Q: What does DFT-LDA give for 4H-Ge (P63/mmc)?
A: The V/N is 23 Å³ per atom.
In the lab, Ge (Fd-3m) shows a volume of 22.64 Å³/atom (298 K, diffraction).

Q: What does GGA-PBEsol give for Mg$_3$CdSSe$_3$ (R3m)?
A: The V/N is 26 Å³ per atom.

Task: estimate the PET-OMat-S (machine-learned potential) result for V$_2$Sc$_2$GeSi (P4mm) (remark: without LO-TO splitting).
Answer: highest optical phonon frequency at Γ 336 cm-1

Task: estimate the PBE0@PBE result for rhombohedral silver bismuth diselenide.
Answer: calculated VBM–CBM gap 1.2 eV
In the lab, AgBiSe2 (P-3m1) shows a band gap of 0.6 eV (at an unstated temperature).

Task: estimate the r2SCAN+D3(BJ) result for AlGa$_3$In$_2$P$_6$ (Cm) (at 6 GPa) (remark: doubtful: the average over energy may be far from the value at the Fermi level itself, and can even change the other way).
Answer: D(E) averaged from about 0.4 eV below to about 0.4 eV above E$_F$ 0.240 states/eV per atom

Q: What does GGA-PBE give for Al$_2$PN (R3m) (remark: without LO-TO splitting)?
A: The highest optical phonon frequency at Γ is 630 cm-1.

Task: estimate the GGA-PBEsol result for ZnCdSe$_2$ (R3m) (biaxially strained by +3% in the (0001) plane).
Answer: length of lattice vector a 4.258 angstrom, length of lattice vector c 20.00 angstrom, mass density 5.327 g/cc, average distance from each atom to its closest neighbor 2.513 angstrom, min. Zn–1NN distance 2.438 angstrom and first-shell Zn bond distance (max.) 2.548 angstrom

Q: What does DFT-LDA give for SnSb$_2$S$_2$Te$_2$ (I$\bar{4}$m2) (remark: doubtful)?
A: The D(E) averaged from about 0.2 eV below to about 0.2 eV above E$_F$ is 0.373 states/eV per atom.

Q: What does GGA-PBEsol give for strontium chromium rhenium oxide (Fm$\bar{3}$m) (remark: doubtful)?
A: The net magnetization is 0.1 μB/atom.
Experimentally, Sr2CrReO6 (Fm-3m) has a saturation moment per atom of 0.129 μB (film, magnetometry).

Task: estimate the PW91 result for LuYO3 (P3m1).
Answer: calculated VBM–CBM gap 4.1 eV

Q: What does r2SCAN+rVV10 give for MoReTe4 (P-6m2) (at 1 GPa) (remark: doubtful)?
A: The maximum local spin moment is 1.013 μ_B.

Q: What does EAM (force field) give for TaTi (Cmmm) (biaxially strained by +3% in the (001) plane) (remark: without LO-TO splitting)?
A: The highest optical phonon frequency at Γ is 244 cm-1.

Q: What does PBEsol+D3(BJ) give for Ga8PAs6Sb (Pmm2) (-2% biaxial strain in the (001) plane)?
A: The hole conductivity effective mass (directional harmonic mean) is 0.080 m_e.

Task: estimate the SevenNet-0 (machine-learned potential) result for LuY2O4Cl (P4/mmm) (remark: without LO-TO splitting).
Answer: highest optical phonon frequency at Γ 556 cm-1

Task: estimate the PBE0@PBE result for 4H-carborundum (biaxially strained by +2.4% in the (0001) plane).
Answer: calculated direct band gap 4.965 eV
In the lab, unstrained SiC (3C, F-43m) shows a smallest direct gap of 6.0 eV (298 K).

Task: estimate the rVV10 result for zirconium(IV) selenide (Fm$\bar{3}$m).
Answer: calculated VBM–CBM gap 0.0 eV
When ZrSe2 (1T, P-3m1) is measured, the band gap is 1.1 eV.

Q: What does MEAM (force field) give for PdCo$_4$ (Cmcm) (under uniaxial strain of +3% in the [100] direction)?
A: The V/N is 12 Å³ per atom.

Task: estimate the rev-vdW-DF2 result for ZrTi2N3 (P-3m1) (-0.75% uniaxial strain along [0001]).
Answer: D(E) averaged from about 0.2 eV below to about 0.2 eV above E$_F$ 0.364 states/eV per atom, energy difference ΔE with respect to the unstrained lattice 0.587 meV atom⁻¹ and uniaxial normal stress (compression negative) -2.583 GPa

Q: What does GGA-PBEsol give for GaAlNAs (Pmc21)?
A: The calculated VBM–CBM gap is 0.0 eV.

Task: estimate the PET-OMat-S (machine-learned potential) result for YMgNa3Se4 (#215).
Answer: min. optical phonon freq. at Γ (imag. as negative) 29.63 cm-1

Task: estimate the GGA-PBEsol result for NbZr$_2$N$_3$ (P$\bar{3}$m1) (biaxially strained by -2% in the (0001) plane).
Answer: V/N 11 Å³ per atom

Q: What does GGA-PBEsol give for a 2D slab of Ge$_2$SSe?
A: The E$_{vac}$ − E$_{VBM}$ is 4.3 eV.

Q: What does GGA-PBE give for Ga$_2$InAlO$_6$ (R3)?
A: The V/N is 10 Å³ per atom.

Q: What does SevenNet-0 (machine-learned potential) give for SnGe$_3$O$_4$ (Pm) (remark: doubtful: it includes the strain energy of another functional's geometry)?
A: The formation energy per atom is -1.2 eV atom⁻¹.